Zn₃S₂Se (P3m1) by PBEsol -> me* 0.14 m₀
La₂FeScO₆ (R-3), uniaxial strain ∥ [0001]: -1.5% by PBE (remark: doubtful: the run may have ended in a false, metastable or unconverged electronic or spin state) -> magnetization M 0.10 Bohr magnetons per atom
CoPt₄Ni₃Si₈ (Pm), uniaxial strain ∥ [001]: +2.4% by PBE -> lattice parameter along the a axis 5.371 angstrom, b-axis lattice constant 3.434 angstrom, unit cell dimension c 12.01 angstrom, mass per unit volume 9.298 g/cm3, mean nearest-neighbor separation 2.355 angstrom, shortest Ni–neighbor distance in the first coordination shell 2.261 angstrom
AlSb₂BiTe₅ (P3m1) by LDA -> mean atomic volume 29.9 A^3/atom
TiFe2 (C2/m) by PBEsol (remark: not the ground state) -> mean atomic volume 12.0 A^3/atom; vs expt.: TiFe2 (P63/mmc): volume = 13.00 Å³/atom (diffraction)
cubic BaNbO₃ by vdW-DF-cx -> N(E) within ~0.2 eV of EF 0.252 states/eV per atom, modulus of rigidity (Hill average) 93.92 GPa, VRH-averaged elastic modulus E 240.7 GPa, elastic stiffness coefficient c11 350.6 GPa, elastic stiffness coefficient c12 99.94 GPa, elastic stiffness coefficient c44 77.33 GPa
zincblende aluminum phosphide by HSE06 -> calculated lowest direct bandgap 4.020 eV; vs expt.: smallest direct gap = 3.6 eV (cubic, 4.2 K, at Γ point)
ordered GaP₀.₅As₀.₅ (Cm), uniaxial [001] strain of +1.6%, laterally clamped by GLLB-SC -> me* 0.17 m₀
cubic double perovskite BYNO, uniaxial strain ∥ [111]: -4.5% by HSE06 -> calculated lowest direct bandgap 4.207 eV; vs expt.: unstrained Ba2YNbO6 (Fm-3m): band gap = 3.8 eV (powder, diffuse reflectance)
ordered W₀.₁₂₅Mo₀.₈₇₅N (Cm) by PBE -> formation energy per atom -0.41 eV atom⁻¹
Mg8S3Se5 (R3m) by r2SCAN -> mean atomic volume 24.8 A^3/atom
zincblende cadmium oxide, -2% equibiaxial strain in (110) by MACE-MPA-0 (machine-learned potential) -> energy relative to the unstrained structure 4.302 meV per atom, avg. in-plane stress (+ = tension) -1.937 GPa
TlScF₄ (P4/mmm), uniaxial strain ∥ [001]: +1% by PBEsol -> mean ε_trans -0.071 %
PtNiSi₄ (R-3m), P = 2 GPa by PBEsol -> N(E) within ~0.2 eV of EF 0.321 states/eV per atom
ordered In₀.₂Ga₀.₄Al₀.₄As (Cm), uniaxial strain ∥ [010]: -1% by PBE -> mean atomic volume 24.7 A^3/atom
Hf₅SiN₈ (F-43m) by LDA -> mean atomic volume 11.9 A^3/atom
ordered Sr₀.₅Ba₀.₅ZrO₃ (P4/mmm) by r2SCAN -> formation energy per atom -3.57 eV atom⁻¹
ordered InGa₀.₅Al₀.₅O₃ (P-6m2), uniaxial strain ∥ [0001]: -1.6% by PBEsol+D3(BJ) (remark: doubtful) -> harmonic mean of the directional hole effective masses 1.727 m₀
MgIn₂H₈ (P-3m1) by GW (G₀W₀@PBE) -> calculated band gap Eg 5.12 eV
LiCuInGaO₄ (P3m1) by HSEsol -> calculated lowest direct bandgap 2.527 eV
GaAlO₃ (R3c) by r2SCAN -> mass per unit volume 5.301 g/cm3, mean nearest-neighbor separation 1.880 angstrom, lattice parameter along the a axis 4.879 angstrom, unit cell dimension c 13.19 angstrom, average distance from the Ga site to its 6 nearest neighbors 2.000 angstrom
Pb2OF2 (C2/m), on the lattice of Sn2OF2 by r2SCAN+rVV10 -> calculated band gap Eg 3.00 eV
NiCuAl₂ (P4/mmm), +0.5% equibiaxial strain in (100) by revPBE -> N(E) within ~0.2 eV of EF 0.222 states/eV per atom, Fermi velocity averaged over the Fermi surface 9.225 10⁵ m/s
Rb₂KInF₆ (Fm-3m) by PBEsol -> me* 0.54 m₀